1. orthorhombic Li3SbAs2Cl2 (space group Fmm2, #42), pressure: 3 GPa: PBEsol average volume per atom 18.4 Å3/atom
2. monoclinic Sr2HfSnO6 (space group C2/m, #12): r2SCAN average volume per atom 13.5 Å3/atom
3. α-stannous oxide: revPBE+D3(BJ) average volume per atom 17.6 Å3/atom [observed: volume = 17.46 Å³/atom (diffraction)]
4. hexagonal Mo3WS8 (space group P-6m2, #187): PBE+D3(BJ) average volume per atom 17.3 Å3/atom
5. monoclinic SiO2 (silicon dioxide) (space group C2, #5): Vashishta (force field) average volume per atom 16.9 Å3/atom [observed: SiO2 (P3121): volume = 12.56 Å³/atom (diffraction)]
6. KI (space group Fm-3m): PBEsol+D3(BJ) average volume per atom 39.9 Å3/atom [observed: volume = 44.09 Å³/atom (diffraction)]
7. Nb5Si3 (space group P63/mcm): r2SCAN average volume per atom 16.2 Å3/atom [observed: Nb5Si3 (I4/mcm): volume = 16.03 Å³/atom (diffraction)]
8. tetragonal HoDy4Ni2Bi (space group I4/mcm, #140): PBE average volume per atom 24.9 Å3/atom
9. niobium indium carbide MAX phase: PBEsol average volume per atom 15.4 Å3/atom
10. rhombohedral WMoS4 (space group R3m, #160), uniaxially strained by -1.5% along [1-100]: PBE+D3(BJ) average volume per atom 17.1 Å3/atom
11. ZrNbCN (space group P4/mmm): PBEsol average volume per atom 11.5 Å3/atom
12. orthorhombic BaPbTi2O6 (space group Pmm2, #25): PBE average volume per atom 13.9 Å3/atom
13. hexagonal InGaTe2 (space group P-6m2, #187), +0.8% isotropic strain within the (0001) plane: PBEsol+D3 average volume per atom 32.4 Å3/atom
14. tetragonal ScPb2SbO6 (space group P4/mmm, #123), +1.2% isotropic strain within the (100) plane: r2SCAN average volume per atom 13.6 Å3/atom
15. Ge4Si (space group Imma), -1.5% biaxial strain in the (010) plane: PBEsol average volume per atom 21.9 Å3/atom
16. hexagonal Zn2In2O5 (space group P6_3/mmc, #194), +1% isotropic strain within the (0001) plane: PBEsol+D3 average volume per atom 13.1 Å3/atom
17. B2 ScCu (space group Pm-3m): optB86b-vdW average volume per atom 16.9 Å3/atom [observed: volume = 17.26 Å³/atom (diffraction)]
18. tetragonal Sn2Si3Ge5 (space group I-4m2, #119): SevenNet-l3i5 (machine-learned potential) average volume per atom 24.6 Å3/atom
19. ZrSnSi2O8 (space group Pm): SevenNet-l3i5 (machine-learned potential) average volume per atom 17.6 Å3/atom
20. TiVSiGe (space group Pm), +0.8% biaxial strain in the (010) plane: LDA average volume per atom 13.9 Å3/atom
21. Co3NiSiPb (space group P3m1), -1.5% uniaxial strain along [0001]: MACE-MPA-0 (machine-learned potential) average volume per atom 13.3 Å3/atom
22. trigonal In3GaN4 (space group P3m1, #156): PET-OMat-S (machine-learned potential) average volume per atom 15.0 Å3/atom
23. trigonal CdZnSe2 (space group P3m1, #156): PBEsol+D3 average volume per atom 24.3 Å3/atom
24. MnAlO3 (space group P-1), -1.2% biaxial strain in the (001) plane: MACE-MPA-0 (machine-learned potential) average volume per atom 9.7 Å3/atom